Calculations on NbAuLi in Cmme, No. 67 (pressurized to 9 GPa) with HISS yield a calculated band gap of 0.00 eV.
Calculations on Pd2InF8 in C2/m, No. 12 with HISS yield an atomic volume of 14.0 Å³ per atom.
Calculations on ordered ZrGe0.25Sn0.75 in P-43m, No. 215 with HSE06 hybrid DFT yield a calculated band gap of 0.22 eV.
With PET-OMat-S (machine-learned potential), we obtain for ordered Sc0.25Ga0.25Al0.5N in Pm, No. 6 a modulus of rigidity (Hill average) of 85.49 GPa, an E_VRH of 219.1 GPa, a polycrystalline Poisson's ratio ν (Hill average) of 0.281, a longitudinal sound speed in the polycrystalline material of 8.443 km/s, a transverse wave speed cT in a polycrystalline solid of 4.658 km/s and a ΘD (elastic) of 678.1 K.
Calculations on MnGa2 in P6/mmm with r2SCAN meta-GGA (remark: doubtful) yield a highest spin magnetic moment among all atomic sites of 4.075 Bohr magnetons.
Calculations on InGa5As6 in P3m1, No. 156 with DFT-LDA yield a calculated band gap of 0.00 eV.
Calculations on Sc2CH2 in P-3m1 (+1% biaxial strain in the (0001) plane, other dimensions held) with r2SCAN meta-GGA (remark: without LO-TO splitting) yield a highest-frequency Γ mode without LO–TO splitting of 1152 1/cm.
With rVV10, we obtain for HfV2S2Se4 in P3m1, No. 156 (remark: without LO-TO splitting) a highest-frequency Γ mode without LO–TO splitting of 325 1/cm.
With r2SCAN meta-GGA, we obtain for CaAg4P2 in Cmmm, No. 65 ((001)-plane biaxial strain: +1.6%, cell clamped out of plane) a DOS near EF (about ±0.2 eV) of 0.253 states/eV per atom, a ΔE vs. the undeformed cell of 5.544 meV atom⁻¹ and a mean in-plane stress (negative in compression) of 2.883 GPa.
With HSE06 hybrid DFT, we obtain for PbSi3CGe3 in Pmm2, No. 25 a softest optical mode frequency at q = 0 (negative if unstable) of 82.63 1/cm.
With HSE12, we obtain for Ti3AlB in Pm-3m, No. 221 an atomic volume of 15.1 Å³ per atom.
Calculations on Lu in P63/mmc (+3% biaxial strain in the (11-20) plane) with r2SCAN meta-GGA yield a lattice strain Δd/d0 of the (11-20) planes of -1.630 %.
Calculations on SbTeS2 in P1, No. 1 with optB86b-vdW (remark: doubtful: it includes the strain energy of another functional's geometry) yield a formation energy of -0.17 eV atom⁻¹.
With r2SCAN meta-GGA, we obtain for CsTaAs2 in I-42d (remark: doubtful: the gap is so narrow that the bands may be inverted) a harmonic average of the effective mass of holes over crystal directions of 0.190 m_0.
Calculations on Ga3NPAs in P3m1, No. 156 with GGA-PBEsol yield a calculated band gap of 0.00 eV.
With SevenNet-l3i5 (machine-learned potential), we obtain for LiRbK2OI2 in I4mm, No. 107 a softest optical mode frequency at q = 0 (negative if unstable) of -43.70 1/cm.
With HSE06 hybrid DFT, we obtain for wurtzite ZnO in P63mc (+1.2% biaxial strain in the (10-10) plane) a length of lattice vector c of 5.286 Å, a crystallographic density Dx of 5.594 g/cc, an average nearest-neighbor distance ⟨dNN⟩ of 1.983 Å, a minimum first-shell distance around Zn of 1.983 Å, a maximum first-shell bond length around zinc of 1.996 Å and a lattice strain Δd/d0 of the (10-10) planes of -1.261 %. As measured, unstrained ZnO (P63mc) has a = 3.25, c = 5.2 Å. As measured, unstrained ZnO (hexagonal (6mm), P63mc) has a density of 5.68 g/cm³ (single crystal).
With PET-OMat-S (machine-learned potential), we obtain for ZrIr2Ga in I4/mmm, No. 139 a modulus of rigidity (Hill average) of 74.24 GPa, an E_VRH of 198.7 GPa, a C11 of 256.5 GPa, a C12 of 186.2 GPa, a C13 of 164.9 GPa and a C33 of 300.2 GPa.
Calculations on InAl2P2Sb in Cm, No. 8 with HSE06 hybrid DFT yield an electron band mass of 0.19 m_0.
With PBEsol+D3(BJ), we obtain for AgLi4NBr2 in R-3m (remark: without LO-TO splitting) a highest-frequency Γ mode without LO–TO splitting of 696 1/cm.
Calculations on Ag2CuRu in I-4m2, No. 119 with r2SCAN meta-GGA yield a formation energy of 0.50 eV atom⁻¹.
Calculations on tetragonal scheelite BiVO4 in I41/a with DFT-LDA yield a calculated band gap of 2.07 eV.
With HSE06 hybrid DFT, we obtain for Sr2ZnPAs in P21/m, No. 11 a calculated band gap of 1.15 eV.
With r2SCAN+D3(BJ), we obtain for ε-InSe in P-6m2, No. 187 a unit-cell parameter a of 4.023 Å, a length of lattice vector c of 16.89 Å, a crystallographic density Dx of 5.439 g/cc, an average nearest-neighbor distance ⟨dNN⟩ of 2.645 Å, a minimum first-shell distance around In of 2.644 Å and a maximum first-shell bond length around indium of 2.786 Å. Experimentally, InSe (P-6m2) has a = 4.005, c = 16.64 Å (X-ray diffraction). Experimentally, InSe (phase not stated) has a density of 5.55 g/cm³.
With AFQMC, we obtain for BaSrPI in R3m, No. 160 a cohesive energy (E_coh) of 3.766 eV atom⁻¹.
Calculations on Ba3HfTi2P6 in C2/m with r2SCAN meta-GGA yield an atomic volume of 23.4 Å³ per atom.
With r2SCAN meta-GGA, we obtain for MgCu2Ga in P4/mmm, No. 123 ([100]–[001] shear strain: +2.4%) a softest optical mode frequency at q = 0 (negative if unstable) of 89.49 1/cm.
Calculations on ordered Sc0.5In0.5YN2 in C2/m, No. 12 with vdW-DF-cx (remark: doubtful: it includes the strain energy of another functional's geometry) yield a formation energy of -1.65 eV atom⁻¹.
With vdW-DF3-opt2, we obtain for ordered Cs2Te0.5Se0.5 in P4/mmm, No. 123 an electron band mass of 0.31 m_0.
With SG4, we obtain for CsCl-type PdAl (remark: without LO-TO splitting) a highest-frequency Γ mode without LO–TO splitting of 243 1/cm.
Calculations on ordered BaSn0.5Ge0.5 in Amm2, No. 38 (+0.75% (001) biaxial strain) with HSEsol yield a calculated band gap of 0.00 eV.
Calculations on Sr3VAsO8 in R3m, No. 160 with r2SCAN+D3(BJ)-ATM yield a relative permittivity εr (electronic contribution, averaged over directions) of 3.391, a long-wavelength refractive index n∞ averaged over polarisation directions of 1.841 and an optical birefringence (extraordinary minus ordinary) of 0.014.